First-principles data

Crystal; Symmetry; Case; Theory; Remark; Result; lab value
O₉PbSi₄; C2; -; MACE-MPA-0 (machine-learned potential); -; "shear modulus (Hill average) 72.68 GPa; Young's modulus (Hill average) 185.3 GPa; Poisson's ratio (Hill average) 0.275; longitudinal speed of sound in a polycrystal 6.987 km/s; transverse speed of sound in a polycrystal 3.894 km/s; elastic Debye temperature 572.4 K"; -
C₄HfMoSi₂; P3m1; biaxially strained by -2% in the (0001) plane; SOGGA11; -; volume 12.0 Å³/atom; -
SiC; P3m1; +3% biaxial strain in the (11-20) plane; G0W0+BSE; -; refractive index at 589 nm with excitons 2.696; unstrained SiC (moissanite, hexagonal, P63mc): refractive index 2.66 (at 589 nm, mean index)
Cs3LaY2S6; Cm; on the lattice of Cs3LaSc2S6; DD-r²SCANH; -; calculated band gap 3.89 eV; -
Ag₂F₆Pt; R-3; [1-100], [0001] shear strain component = +2.25%; GGA-PBEsol; -; "energy relative to the unstrained cell 0.147 meV/atom; shear stress 0.146 GPa"; -
monoclinic HfO2; P21/c; -2.4% uniaxial strain along [100]; GGA-PBEsol; without LO-TO splitting; highest zone-center phonon frequency 774 cm-1; unstrained HfO2 (P21/c): highest zone-centre phonon 773 cm⁻¹ (Raman scattering)
ZnIn2Se4; P-42m; -1% biaxial strain in the (001) plane; LDA; without LO-TO splitting; highest zone-center phonon frequency 229 cm-1; -
Cs₂Na₂Te₄Ti; C222; -; LDA; -; hole mass (harmonic mean over directions) 0.925 m_e; -
CuAl2-type CuIn₂; I4/mcm; -; HSE; -; calculated band gap 0.00 eV; -
Ge₂NbSi₂W; Cmmm; -; GGA-PBEsol; -; "lowest optical phonon at the zone centre (negative if imaginary) 147.8 cm⁻¹; electron-phonon coupling constant λ 0.222; electrons' mean free path at 300 K 13.40 nm"; -
AsLaRu₂Si; I4mm; biaxially strained by +1% in the (001) plane; HISS; -; volume 18.0 Å³/atom; -
MgNiPd2; P4/mmm; -; GGA-PBEsol; -; bulk modulus 153 GPa; -
AsLa₂Te; P4/mmm; -; PET-OMAD-S (machine-learned potential); -; "shear modulus (Hill average) 17.22 GPa; Young's modulus (Hill average) 47.57 GPa; elastic constant C11 93.41 GPa; elastic constant C12 84.87 GPa; elastic constant C13 21.08 GPa; elastic constant C33 158.1 GPa"; -
BaSrScAsO6; F-43m; -; r²SCAN; doubtful; hole mass (harmonic mean over directions) 1.244 m_e; -
BiF₆K₃; R3; -; LDA; -; formation energy -2.83 eV/atom; -
HfO₆Pb₂Ti; Imm2; at 12 GPa; HSE; -; lowest optical phonon at the zone centre (negative if imaginary) 41.68 cm⁻¹; -
Al₂INaS₃; Cm; fixed AgAl₂S₃I cell; optB88-vdW; -; calculated smallest direct gap 2.267 eV; -
Li5TlO4; P2/m; -; GGA-PBEsol; -; elastic Debye temperature 457.5 K; -
Zr3CuZn2; P4/mmm; -; GGA-PBEsol; -; volume 17.5 Å³/atom; -
YSc3InN5; Imm2; -; HSE; -; calculated smallest direct gap 1.774 eV; -
CPb₅SiSn; I-4; -; r²SCAN; -; volume 31.2 Å³/atom; -
Ru (elemental ruthenium); Fmm2; -; LDA; -; volume 13.3 Å³/atom; Ru (P63/mmc): volume 13.55 Å³/atom (diffraction)
HfO₆PtSr₂; C2/m; biaxially strained by +1.5% in the (001) plane; r²SCAN; -; "lowest optical phonon at the zone centre (negative if imaginary) 45.06 cm⁻¹; mean electronic relative permittivity 5.131; long-wavelength refractive index (mean over directions) 2.265"; -
ordered InP₀.₅Sb₀.₅; Cm; -; HSE; -; formation energy -0.25 eV/atom; -